compound, symmetry, case, functional, remark, heat of formation [eV per atom], measured
Hf1 O1 S1 Zr1, P3m1, 1 + 1 superlattice, DFT-PBEsol, -, -1.99, -
C2 N2 Nb1 Ta1 Zr2, Pc, 2 + 2 superlattice, PET-OMat-S (machine-learned potential), -, -1.13, -
Bi1 In1 Se1 Te2, -, 2D sheet, PBEsol+D3, doubtful: it includes the strain energy of another functional's geometry, -0.21, -
Ge1 O8 Si1 Sn1 Zr1, Pm, 2 + 2 superlattice, DFT-r2SCAN, doubtful: it includes the strain energy of another functional's geometry, -2.48, -
Co2Pd2GeSi3, Pm, -, DFT (LDA), -, -0.59, -
C2 N1 P1 Ta2 Zr2, P4/mmm, 3 + 3 superlattice, LAK, doubtful: it includes the strain energy of another functional's geometry, -0.73, -
Al1 C2 Ga1 Y6, Fm3̄m, 1 + 1 superlattice, DFT-r2SCAN, -, -0.62, -
In1 Nb6 Pt1, P4̄m2, 2 + 2 superlattice, rev-vdW-DF2, doubtful: it includes the strain energy of another functional's geometry, -0.21, -
cubic perovskite cesium cadmium bromide, Pm3̄m, -, DFT-PBEsol, -, -1.37, "CsCdBr3 (P63/mmc): formation enthalpy = -743 kJ/mol (powder, 298.1 K, solution calorimetry)"
Hf1 S1 Te1, P3m1, -, revPBE, doubtful: it includes the strain energy of another functional's geometry, -1.13, -
Ge1 Ru2 Si1, P2₁, -, DFT-r2SCAN, doubtful: it includes the strain energy of another functional's geometry, -0.45, -
Ge1 Ni2 Si1, P2₁/m, -, MACE-MPA-0 (machine-learned potential), -, -0.41, -
CsKSn2P2, P3m1, 2 + 2 superlattice, DFT (LDA), doubtful: it includes the strain energy of another functional's geometry, -0.38, -
Mo1 S2 Se2 W1, P6̄m2, 4 + 4 superlattice, DFT-PBE, doubtful: it includes the strain energy of another functional's geometry, -0.71, -
KNaAu2, P4/mmm, -, DFT-PBEsol, -, -0.14, -
HgAs2, I4122, -, PET-OMAD-S (machine-learned potential), -, 0.06, -